Computed values

crystal; space group; system; theory; volume [Å³ per atom]; observed
In₄AlP₅ (indium aluminum phosphide); R3m; -; GFN1-xTB (tight binding); 25.4; -
tetragonal perovskite HfSrO₃; -; +3% biaxial strain in the (001) plane; PET-OMat-S (machine-learned potential); 14.5; -
BaAgAs (barium silver arsenide); P6₃/mmc; -0.75% uniaxial strain along [0001]; TPSS; 27.6; unstrained BaAgAs (P63/mmc): volume = 27.32 Å³/atom (diffraction)
Sn₂Si₃ (tin silicide); Cm; -; PET-OMat-S (machine-learned potential); 25.9; -
Sr₂NI; R-3m; -; PBE; 27.5; volume = 26.69 Å³/atom (150 K, diffraction)
L12 Pt₃Ag; Pm-3m; -3% uniaxial strain along [001]; r2SCAN; 15.6; unstrained Pt3Ag (Pm-3m): volume = 14.83 Å³/atom (diffraction)
Ga₂Al₂P₃As; Pm; at 2 GPa; PBE; 21.2; -
SnGe₂O₆; C2; -2% biaxial strain in the (010) plane; TPSS; 15.3; -
LiF₂ (lithium fluoride); Cmce; -; r²SCAN+rVV10; 9.3; -
intermetallic PtNi₂; Cmmm; -; MEAM (force field); 12.3; -
Sn₂VS₅Se; P3m1; -; rev-vdW-DF2; 21.7; -
Ti₃Co₃SnSi₂ (titanium cobalt tin silicide); P-62m; -; MACE-MPA-0 (machine-learned potential); 14.2; -
LaAlO₃ (lanthanum aluminum oxide); P3m1; -; MACE-MPA-0+D3(BJ) (machine-learned potential); 13.1; LaAlO3 (Pm-3m): volume = 11.08 Å³/atom (diffraction)
GaInPSb; Pm; -; PET-OMAD-S (machine-learned potential); 26.9; -
intermetallic Fe₂Co₅; I4/mmm; -0.5% biaxial strain in the (001) plane; PET-OMat-S (machine-learned potential); 11.1; -
beta-pyrochlore W₂CsO₆; -; -4.5% biaxial strain in the (001) plane; PBEsol; 14.5; -
hexagonal close-packed Ru; -; at 16 GPa; WC; 12.9; Ru (P63/mmc) at ambient pressure: volume = 13.55 Å³/atom (diffraction)
BaCa₂As₂ (barium calcium arsenide); P-3m1; -; PBEsol; 32.1; -
FeB-type MnB; Pnma; +3% biaxial strain in the (001) plane; SevenNet-0 (machine-learned potential); 8.6; unstrained MnB (Pnma): volume = 8.58 Å³/atom (diffraction)
Zn₅Cd₂STe₆; R3m; -; PBE; 30.0; -
Ga₆PAs₅; P3m1; -; PET-OMAD-S (machine-learned potential); 22.3; -
marcasite-type RuSb2; Pnnm; -; TPSS; 21.4; volume = 21.05 Å³/atom (diffraction)
intermetallic Fe₄Co₃Pt; P4/mmm; -; AM05; 11.6; -
MgI₂O₆; P3; -1.6% biaxial strain in the (0001) plane; PBE+D3(BJ); 14.0; -